DFT results

## cubic SZn, -1% equibiaxial strain in (111)
r2SCAN meta-GGA results
lattice constant a: 5.362 Å
density: 4.198 g/cm³
mean distance to the nearest neighbour: 2.320 Å
shortest distance from Zn to its first shell of neighbours: 2.320 Å
longest distance from Zn to its first shell of neighbours: 2.328 Å
strain normal to the (111) plane: 0.613 %
measured: unstrained SZn (sphalerite (zinc blende), F-43m): a = 5.409 Å; unstrained SZn (β (cubic), F-43m): density 4.1 g/cm³ (theoretical density)

## Fe$_7$CoPdNi$_5$ intermetallic in P4mm
DFT (PBEsol) results
lattice constant a: 2.515 Å
lattice constant c: 24.66 Å
density: 9.043 g/cm³
mean distance to the nearest neighbour: 2.478 Å

## VSnTe$_4$ (vanadium tin telluride) in P3m1, NSP calculation
PBE+D3(BJ) results
lattice constant a: 3.798 Å
lattice constant c: 13.01 Å
density: 6.947 g/cm³
mean distance to the nearest neighbour: 2.827 Å

## Pb$_2$ZrTiO$_6$ (lead zirconium titanium oxide) in P4mm
DFT (PBEsol) results
lattice constant a: 3.994 Å
lattice constant c: 8.414 Å
density: 8.035 g/cm³
mean distance to the nearest neighbour: 2.066 Å
shortest distance from O to its first shell of neighbours: 1.776 Å
longest distance from O to its first shell of neighbours: 2.051 Å